Simulation summary

SCAN predicts that LaBi [P4/mmm] (at the lattice parameters of LaSb) has a calculated band gap of 0.00 eV. Experimentally, unstrained LaBi (NaCl type, Fm-3m) has a band gap of 0 eV (a metal, no gap). PBEsol gives Mg3Cd2Zn3S8 [Cm] (at 12 GPa) a calculated band gap of 2.11 eV. AM05 predicts that Ca2SiSe4 [Cmmm] (remark: doubtful: the gap is so narrow that the bands may be crossed or inverted) has a calculated band gap of 0.11 eV. r2SCAN gives CdI2-type SiS<sub>2</sub> [P-3m1] (+4.5% shear deformation between [0001] and [11-20]) a calculated band gap of 1.64 eV. PBEsol0 predicts that MgLa2SiO6 [R-3] (-3.6% biaxial strain in the (0001) plane) has a calculated band gap of 5.78 eV. AM05 predicts that IrNiCuAl [P4mm] has a calculated band gap of 0.00 eV. HSE06@PBE gives Cd<sub>2</sub>SeTe [Pmn2<sub>1</sub>] a calculated band gap of 1.10 eV. HSE12s gives ScNi<sub>2</sub>Ga [Cmcm] a calculated band gap of 0.00 eV. HSE06 gives BaIr<sub>2</sub>Ga<sub>5</sub> [Immm] (+3% shear deformation between [001] and [100]) a calculated band gap of 0.00 eV. HSE06 gives GeSSe [P6<sub>3</sub>mc] a calculated band gap of 0.56 eV. HSEsol gives Ni4In2SnSb [Pm] (on the lattice of Cu4In2SnSb) a calculated band gap of 0.00 eV. HSE06 gives Ba<sub>6</sub>FeCoC<sub>8</sub> [P-1] a calculated band gap of 0.00 eV. HSE06 gives TiNi<sub>4</sub>Au [F-43m] (P = 10 GPa) a calculated band gap of 0.00 eV. GW (G0W0@PBE) predicts that C<sub>5</sub>H<sub>4</sub>Br<sub>2</sub>OS<sub>2</sub> [C2/c] (P = 4 GPa) has a calculated band gap of 3.58 eV. HSE06 predicts that BaCaTi<sub>2</sub>O<sub>6</sub> [P4/mmm] has a calculated band gap of 3.28 eV. evGW@r2SCAN gives InAlO<sub>3</sub> [R3c] ((0001) in-plane biaxial strain of -1.5%, no out-of-plane cell relaxation) a calculated band gap of 5.15 eV. PBEsol predicts that Ti2TaAl3 [Cmmm] has a calculated band gap of 0.00 eV. PBEsol gives Ag2SbInTe4 [C2] (on the lattice of Ag2SbGaTe4) a calculated band gap of 0.35 eV. HSE06 predicts that Ag<sub>4</sub>Zn<sub>2</sub>TiGeSe<sub>8</sub> [C2] has a calculated band gap of 1.77 eV. PBEsol gives YMn3Al3GaO12 [R-3] (120° spin structure) a calculated band gap of 2.18 eV. PBEsol+DMFT predicts that LaPdPtGe<sub>2</sub> [I-4m2] has a calculated band gap of 0.00 eV. HSE06 gives rock-salt YbAs a calculated band gap of 0.00 eV. Measurements on it find a band gap of 0 eV (a metal, no gap). GFN1-xTB (tight binding) gives Si<sub>5</sub>Ge<sub>4</sub>Sn [Imm2] (remark: doubtful: the gap is so narrow that the bands may be crossed or inverted) a calculated band gap of 0.12 eV. PBEsol predicts that Cu<sub>2</sub>CdGeSe<sub>4</sub> [I-4] (at the lattice parameters of Cu<sub>2</sub>ZnGeSe<sub>4</sub>) has a calculated band gap of 0.00 eV. In the lab, unstrained Cu2CdGeSe4 (stannite, I-42m) shows a band gap of 1.29 eV (300 K, indirect).